DFT results

PBEsol run on ordered Sn₀.₅Si₀.₅O₂ (No. 4), (001)-plane biaxial strain: +3% finished: volume = 18.7 Å³ per atom
MS2 run on HfZr2Nb2N5 (I4mm), at 5 GPa finished: volume = 11.1 Å³ per atom
PET-OMat-S+D3(BJ) (machine-learned potential) run on Al4TeSe2S (P3), +1% biaxial strain in the (0001) plane finished: volume = 25.6 Å³ per atom
SevenNet-l3i5 (machine-learned potential) run on ordered Ga₁.₅Al₀.₅O₃ (No. 8), external pressure of 9 GPa finished: volume = 10.0 Å³ per atom
MACE-MPA-0+D3(BJ) (machine-learned potential) run on InSbSe₃ (No. 160) finished: volume = 25.5 Å³ per atom
PET-OMat-S (machine-learned potential) run on ScAlO₃ (scandium aluminate) (No. 155) finished: volume = 10.3 Å³ per atom; vs experiment: ScAlO3 (Pnma): volume = 9.30 Å³/atom (283 K, diffraction)
PET-OMat-S (machine-learned potential) run on NbW6 (Fmmm), +1% uniaxial strain along [001] finished: volume = 16.5 Å³ per atom
PBE run on HoVB4 (Pbam) finished: volume = 9.9 Å³ per atom
PBE run on Cd₂Mg₂SeTe₃ (No. 38), +1% [001] uniaxial strain finished: volume = 33.6 Å³ per atom
PBE run on baddeleyite-type hafnia finished: volume = 11.8 Å³ per atom; vs experiment: volume = 11.53 Å³/atom (diffraction)
r2SCAN run on Sc₂YN₃ (No. 12), (100)-plane biaxial strain: +3% finished: volume = 13.1 Å³ per atom
PBEsol+D3 run on Zn₄S₃O (No. 8), (010)-plane biaxial strain: +1.2% finished: volume = 17.3 Å³ per atom